First-principles data

| formula | symmetry | method | atomic volume [Å³ per atom] | expt. |
|---|---|---|---|---|
| cadmium sulfide CdS | P63/mmc | revPBE+D3(BJ) | 20.0 | CdS (F-43m): volume = 24.81 Å³/atom (diffraction) |